HSE06+D3 gives magnesium telluride in R-3m (-2% uniaxial strain parallel to [11-20]) (remark: without LO-TO splitting) a top zone-centre optical mode of 264 cm-1.

PET-MAD-S 1.6 (machine-learned potential) gives LaCuSb in P-6m2 (at the lattice parameters of LaPtSb) (remark: without LO-TO splitting) a top zone-centre optical mode of 167 cm-1.

r²SCAN predicts that ordered Ta0.5Nb0.5Pd in P4mm (remark: without LO-TO splitting) has a top zone-centre optical mode of 218 cm-1.

r²SCAN gives ordered Hf0.2Zr0.8 in Immm (remark: without LO-TO splitting) a top zone-centre optical mode of 167 cm-1.

GGA-PBEsol gives LiZn2GaS4 in I-42m (remark: without LO-TO splitting) a top zone-centre optical mode of 403 cm-1.

GGA-PBEsol predicts that Ta2W in I4/mmm (remark: without LO-TO splitting) has a top zone-centre optical mode of 176 cm-1.

SevenNet-0 (machine-learned potential) predicts that AgCuSn in P-6m2 (remark: without LO-TO splitting) has a top zone-centre optical mode of 176 cm-1.

HSE06+D3 gives copper aluminum telluride in Pm (pressurized to 2 GPa) (remark: doubtful; without LO-TO splitting) a top zone-centre optical mode of 363 cm-1.

Experimentally, In0.8Ga0.2As (alloy, F-43m) has a highest zone-centre phonon of 250 cm⁻¹ (far-infrared reflectivity). PET-OMAD-S (machine-learned potential) gives ordered In0.8Ga0.2As in Imm2 (remark: without LO-TO splitting) a top zone-centre optical mode of 238 cm-1.

SevenNet-l3i5 (machine-learned potential) gives Cu2Ga2Se3Te in C2 (under +1.2% shear between [100] and [010]) (remark: without LO-TO splitting) a top zone-centre optical mode of 225 cm-1.

GGA-PBEsol predicts that TiWO5 in Amm2 (remark: without LO-TO splitting) has a top zone-centre optical mode of 846 cm-1.

GGA-PBEsol predicts that Ba4N2HBr in R-3m (-1.5% (0001) biaxial strain) (remark: without LO-TO splitting) has a top zone-centre optical mode of 734 cm-1.

EAM (force field) predicts that MoPt3 in Pmmn (remark: without LO-TO splitting) has a top zone-centre optical mode of 174 cm-1.

Stillinger-Weber (force field) gives ordered CdS0.2Te0.8 in R3m (+1.6% axial strain along [1-100] at fixed cross-section) (remark: without LO-TO splitting) a top zone-centre optical mode of 326 cm-1.

PET-MAD-S 1.6 (machine-learned potential) gives TaWGeSi3 in P4mm (remark: without LO-TO splitting) a top zone-centre optical mode of 362 cm-1.

r²SCAN gives Al5N2AsSb2 in R3m (remark: without LO-TO splitting) a top zone-centre optical mode of 712 cm-1.

MACE-MPA-0 (machine-learned potential) predicts that Pd2PtSn in P4/mmm (-4.5% biaxial strain in the (001) plane) (remark: without LO-TO splitting) has a top zone-centre optical mode of 216 cm-1.

In the lab, CeO2 (Fm-3m) shows a highest zone-centre phonon of 464 cm⁻¹ (cubic fluorite, ceramic, 300 K, Raman scattering). r²SCAN+D3(BJ) predicts that cubic cerium(IV) oxide (remark: without LO-TO splitting) has a top zone-centre optical mode of 440 cm-1.

HSE06 gives LuScCu2O2Te2 in P4mm (on the lattice of LuScCu2O2Se2) (remark: without LO-TO splitting) a top zone-centre optical mode of 569 cm-1.

SevenNet-0 (machine-learned potential) predicts that Cu3SeF2 in Immm (remark: doubtful: it relaxed to a cell whose proportions differ from the given one's by over 8%; without LO-TO splitting) has a top zone-centre optical mode of 264 cm-1.

rVV10 gives ZrSeTe in C2/m (remark: without LO-TO splitting) a top zone-centre optical mode of 222 cm-1.

PET-MAD-S 1.6 (machine-learned potential) gives Cd3Hg2S4Te in Imm2 (at 2 GPa) (remark: without LO-TO splitting) a top zone-centre optical mode of 282 cm-1.

SevenNet-l3i5 (machine-learned potential) predicts that W2RuNi in Pmm2 (remark: without LO-TO splitting) has a top zone-centre optical mode of 234 cm-1.

GGA-PBEsol predicts that RuAsTe in P21/c (under +1.8% shear between [100] and [010]) (remark: without LO-TO splitting) has a top zone-centre optical mode of 304 cm-1.

GGA-PBEsol gives Pd3InSnBi in R3 (remark: without LO-TO splitting) a top zone-centre optical mode of 193 cm-1.

r²SCAN predicts that ordered Sc0.625Ga0.375N in P4mm (remark: without LO-TO splitting) has a top zone-centre optical mode of 737 cm-1.

As measured, BiSeI (Pnma) has a highest zone-centre phonon of 181 cm⁻¹ (film, Raman). HSE06+D3(BJ) predicts that BiSeI in C2/m (remark: without LO-TO splitting) has a top zone-centre optical mode of 193 cm-1.

r²SCAN gives Al2TeSe4 in I4/m (remark: without LO-TO splitting) a top zone-centre optical mode of 419 cm-1.

GGA-PBEsol predicts that ordered Cs0.75Rb0.25I in Cmmm (at the lattice parameters of Cs3RbBr4) (remark: without LO-TO splitting) has a top zone-centre optical mode of 107 cm-1.

WC gives CdMg3S3Se in Pmm2 (remark: without LO-TO splitting) a top zone-centre optical mode of 377 cm-1.

EAM (force field) predicts that Fe4Ag5 in I4/mmm (remark: without LO-TO splitting) has a top zone-centre optical mode of 225 cm-1.

HSE06 gives Cd3ZnIn2 in P4/mmm (remark: without LO-TO splitting) a top zone-centre optical mode of 124 cm-1.